DFT results

Ga₂Li₂Sr in I4/mmm, +3% (001) biaxial strain, out-of-plane dimension fixed by GGA-PBEsol -> density of states within about 0.2 eV of the Fermi level 0.320 states/eV per atom, energy relative to the unstrained cell 7.718 meV/atom, mean in-plane stress, positive in tension 1.919 GPa
O₄SrTaZn in I4mm, in the unit cell of SrZnRuO₄ by GGA-PBEsol -> density of states within about 0.2 eV of the Fermi level 0.292 states/eV per atom
PtS₄W in P-6m2, P = 1.5 GPa by LDA -> density of states within about 0.2 eV of the Fermi level 0.552 states/eV per atom
PRu₄Sb in P4mm, in the unit cell of Ru₄AsP by rev-vdW-DF2 -> density of states within about 0.2 eV of the Fermi level 0.860 states/eV per atom
B₇CCrV in Pm by r²SCAN -> density of states within about 0.2 eV of the Fermi level 0.105 states/eV per atom
rock-salt CoO in Fm-3m by MS2 (remark: not the ground state) -> density of states within about 0.2 eV of the Fermi level 2.207 states/eV per atom, mean Fermi velocity 1.189 10⁵ m/s, spin polarisation near the Fermi level -71.76 %, largest spin moment on one atom 2.398 μB; vs lab value: ordered moment = 3.8 μB (NaCl type, for Co, extrapolated to 0 K)
CdPRuSb in R3m, in the unit cell of CdRuPAs by r²SCAN -> density of states within about 0.2 eV of the Fermi level 0.579 states/eV per atom, mean Fermi velocity 5.454 10⁵ m/s
PPbSY in P4/mmm by PW91 (remark: doubtful) -> density of states within about 0.2 eV of the Fermi level 0.057 states/eV per atom
HfSiTe, sheet by GGA-PBEsol (remark: doubtful) -> density of states within about 0.2 eV of the Fermi level 0.315 states/eV per atom
Fe₄PdPt₃ in Cmmm, +1% equibiaxial strain in (010) by r²SCAN -> density of states within about 0.2 eV of the Fermi level 0.639 states/eV per atom, spin polarisation near the Fermi level -53.34 %, largest spin moment on one atom 3.262 μB
AlLiNb₂O₆ in Pmm2, P = 2 GPa by r²SCAN -> density of states within about 0.2 eV of the Fermi level 0.332 states/eV per atom
NbSSe, 2D slab, in the unit cell of MoSSe by LDA -> density of states within about 0.2 eV of the Fermi level 0.970 states/eV per atom
LiMgAgSn in F-43m by r²SCAN -> density of states within about 0.2 eV of the Fermi level 0.170 states/eV per atom, mean Fermi velocity 8.950 10⁵ m/s
PdPtTe₂ in C2/m by LDA -> density of states within about 0.2 eV of the Fermi level 0.523 states/eV per atom
Ni4AlAs3 in P-6m2, -0.5% uniaxial strain along [0001] by GGA-PBEsol -> density of states within about 0.2 eV of the Fermi level 0.544 states/eV per atom, energy relative to the unstrained cell 0.203 meV/atom, uniaxial stress, positive in tension -0.854 GPa
Ga₂Li₃ in R-3m by SCAN -> density of states within about 0.2 eV of the Fermi level 0.176 states/eV per atom
Ge₂NiPd₃Si₂ in Pm by GGA-PBE -> density of states within about 0.2 eV of the Fermi level 0.265 states/eV per atom
Al₂IN in P-6m2, in the unit cell of Ga₂NI by rVV10 -> density of states within about 0.2 eV of the Fermi level 0.189 states/eV per atom
Co₉Fe in Amm2, [010] axis strained uniaxially by -1% by GGA-PBE -> density of states within about 0.2 eV of the Fermi level 0.933 states/eV per atom, spin polarisation near the Fermi level -65.65 %, largest spin moment on one atom 2.498 μB, energy relative to the unstrained cell 0.870 meV/atom, uniaxial stress, positive in tension -2.576 GPa
Pt2Pd3Ge2V3 in P3m1 by GGA-PBEsol -> density of states within about 0.2 eV of the Fermi level 1.071 states/eV per atom, spin polarisation near the Fermi level 18.80 %, largest spin moment on one atom 1.387 μB
N₄NbTi₂V in C2/m, +1.2% equibiaxial strain in (001) by GGA-PBEsol -> density of states within about 0.2 eV of the Fermi level 0.470 states/eV per atom, energy relative to the unstrained cell 5.015 meV/atom, mean in-plane stress, positive in tension 7.187 GPa
hcp Nb in P6₃/mmc by r²SCAN -> density of states within about 0.2 eV of the Fermi level 1.333 states/eV per atom
MnWF6 in R-3 by GGA-PBE -> density of states within about 0.2 eV of the Fermi level 0.825 states/eV per atom, spin polarisation near the Fermi level -100 %, largest spin moment on one atom 4.517 μB
bct Sn in I4/mmm by GGA-PBE -> density of states within about 0.2 eV of the Fermi level 0.521 states/eV per atom, mean Fermi velocity 15.60 10⁵ m/s
MnS₄Sr₂ in I4/mmm by GGA-PBEsol -> density of states within about 0.2 eV of the Fermi level 0.429 states/eV per atom, spin polarisation near the Fermi level 38.07 %, largest spin moment on one atom 2.924 μB
CHf₂N₃Nb₂ in Pm, +1.5% equibiaxial strain in (001) by r²SCAN -> density of states within about 0.2 eV of the Fermi level 0.262 states/eV per atom, energy relative to the unstrained cell 8.435 meV/atom, mean in-plane stress, positive in tension 7.931 GPa
NbRh in Pmma, [010] axis strained uniaxially by -1% by GGA-PBE -> density of states within about 0.2 eV of the Fermi level 0.995 states/eV per atom, mean Fermi velocity 4.085 10⁵ m/s
BFe in Cmcm by GGA-PBEsol -> density of states within about 0.2 eV of the Fermi level 0.797 states/eV per atom, mean Fermi velocity 2.541 10⁵ m/s, spin polarisation near the Fermi level -54.49 %, largest spin moment on one atom 1.204 μB; vs lab value: BFe (Pnma): ordered moment = 1.1 μB (for Fe, 4 K, magnetisation)
B2 CuZr, +2% (111) biaxial strain, out-of-plane dimension fixed by GGA-PBEsol (remark: doubtful: the average over energy may be far from the value at the Fermi level itself, and can even change the other way) -> density of states within about 0.2 eV of the Fermi level 1.423 states/eV per atom
TiSi2NbC4 in P3m1, -2.4% biaxial strain in the (0001) plane by r²SCAN -> density of states within about 0.2 eV of the Fermi level 0.292 states/eV per atom
RhS₂ in Pnnm by GGA-PBE -> density of states within about 0.2 eV of the Fermi level 0.726 states/eV per atom
P₂Ru₃W₃ in Pm by LDA -> density of states within about 0.2 eV of the Fermi level 0.701 states/eV per atom